Simulation summary

At the DFT-HSE06 level, the P(Se) defect in a sheet of Sn3S4Se2 (25% P substitution) (remark: doubtful: the k-mesh, or the interpolation on it, may be too coarse) shows a calculated largest gap near EF of 1.063 eV, a net μ_spin per cell of 0.000 μ_B and a max. atomic spin moment ms of 0.000 μ_B. According to DFT-HSE06, the P(Se) defect (site 1 of 2) in a sheet of ZrSe2I2 (1 out of 12) has a calculated largest gap near EF of 1.088 eV, a calculated energy separation between the highest filled and lowest empty states of 1.088 eV, a net μ_spin per cell of 1 μ_B and a max. atomic spin moment ms of 0.197 μ_B. According to DFT-HSE06, MnRh2S4 (I41/amd) has a calculated largest gap near EF of 1.866 eV, a calculated energy separation between the highest filled and lowest empty states of 1.866 eV and a max. atomic spin moment ms of 4.355 μ_B. At the DFT-HSE06 level, RaIn2P2 (P63/mmc) shows a calculated largest gap near EF of 0.467 eV and a calculated energy separation between the highest filled and lowest empty states of 0.467 eV. At the M08-SO level, the Hg(Cd) defect in Na2CdSTe (P3m1) (1 out of 9) shows a calculated largest gap near EF of 3.604 eV and a calculated energy separation between the highest filled and lowest empty states of 3.604 eV. As measured, Cd0.5Zn0.5S0.5Se0.5 (wurtzite, P63mc) has a band gap of 2.43 eV (film, 300 K, optical transmission). According to DFT-HSE06, the Ga(Zn) defect (site 2 of 3) in CdZnSSe (Pmm2) (1 out of 6) has a calculated largest gap near EF of 1.549 eV and a calculated energy separation between the highest filled and lowest empty states of 0.000 eV. According to DFT-HSE06, P substituting for Se (5-fold site) in LaCuSe2 (P21/c) (12.5% P) has a calculated largest gap near EF of 1.331 eV and a calculated energy separation between the highest filled and lowest empty states of 0.000 eV. According to DFT-r2SCAN, the Li(i)⁰ defect in NaAg2AlF6 (R-3) (supercell size: 30 atoms) (remark: doubtful) has a calculated largest gap near EF of 2.493 eV. At the DFT-HSE06 level, the As(Te) defect (site 2 of 3) in Mg2Cd2SeTe3 (C2) (1 out of 12) shows a calculated largest gap near EF of 1.089 eV, a calculated energy separation between the highest filled and lowest empty states of 0.648 eV, a net μ_spin per cell of 1 μ_B and a max. atomic spin moment ms of 0.298 μ_B. According to LC-ωPBE, SiN2 (Pa-3) has a calculated largest gap near EF of 12.45 eV and a calculated energy separation between the highest filled and lowest empty states of 12.45 eV. According to r2SCAN-L, the Ag(Ga)⁰ defect in AgGaSe2O8 (C2/m) (supercell size: 48 atoms) has a calculated largest gap near EF of 1.223 eV and a calculated energy separation between the highest filled and lowest empty states of 0.026 eV. At the r2SCAN+rVV10 level, Cd3ZnS3Te (P1) shows a calculated largest gap near EF of 0.952 eV and a calculated energy separation between the highest filled and lowest empty states of 0.952 eV. At the mTASK level, the Br(N) defect (site 1 of 2) in orthorhombic zinc silicon nitride (12.5% Br substitution) (remark: doubtful: the cells may differ in a second way, such as a distortion that only some of them made, so their differences needn't come from the stated change) shows a calculated largest gap near EF of 1.823 eV and a calculated energy separation between the highest filled and lowest empty states of 1.683 eV. When undoped NiMoO4 (C2/m) is measured, the optical gap is 2.81 eV (powder, UV-Vis diffuse reflectance). At the DFT-HSE06 level, the Ru(Ni) defect (site 1 of 2) in α-nickel molybdate (1 out of 4) shows a calculated largest gap near EF of 2.101 eV, a calculated energy separation between the highest filled and lowest empty states of 2.101 eV, a net μ_spin per cell of 6 μ_B and a max. atomic spin moment ms of 1.729 μ_B. At the DFT-HSE06 level, the Cd(Zn) defect (site 1 of 2) in Sr2Zn2As3 (C2/m) (1 out of 12) shows a calculated largest gap near EF of 0.674 eV and a calculated energy separation between the highest filled and lowest empty states of 0.674 eV. According to DSH, the Ge(Pb) defect in FrPbF3 (Pm-3m) (1 out of 7) has a calculated largest gap near EF of 5.176 eV and a calculated energy separation between the highest filled and lowest empty states of 5.176 eV. At the r2SCAN+D3(BJ) level, the P(Se) defect (site 2 of 5) in Cd6Zn2Se5Te3 (P3m1) (1 out of 15) (remark: doubtful) shows a calculated largest gap near EF of 0.627 eV. In the lab, Ga0.6In0.4P (alloy, F-43m) shows a band gap of 1.85 eV (approximate; 30-35 nm film made by In ion implantation of GaP(111) and annealing). According to DFT-HSE06, In2Ga3P5 (C2) has a calculated largest gap near EF of 2.154 eV and a calculated energy separation between the highest filled and lowest empty states of 2.154 eV. According to r2SCANh, LaCuHf2N4 (Cmcm) has a calculated largest gap near EF of 1.022 eV and a calculated energy separation between the highest filled and lowest empty states of 1.022 eV. According to HISS, an ultrathin sheet of TeSe2 has a calculated largest gap near EF of 2.384 eV and a calculated energy separation between the highest filled and lowest empty states of 2.384 eV. According to DFT-r2SCAN, N substituting for O (2-fold site) in SrBi2TiO6 (R3) (8.33% N) has a calculated largest gap near EF of 2.420 eV and a calculated energy separation between the highest filled and lowest empty states of 0.000 eV. According to evGW0@r2SCAN, Ag3AsS4 (Pmn21) (remark: doubtful) has a calculated largest gap near EF of 1.355 eV. Experiment gives undoped Sr2SnO4 (Cmce) an optical gap of 4.6 eV (roughly, at an unstated temperature, by optical absorption). At the DFT-PBEsol level, H substituting for O (site 3 of 3) in Sr2SnO4 (P42/ncm) (1 in 16) shows a calculated largest gap near EF of 2.469 eV and a calculated energy separation between the highest filled and lowest empty states of 0.000 eV. According to DFT-HSE06, InGa4Al3N8 (Cm) has a calculated largest gap near EF of 3.166 eV and a calculated energy separation between the highest filled and lowest empty states of 3.166 eV.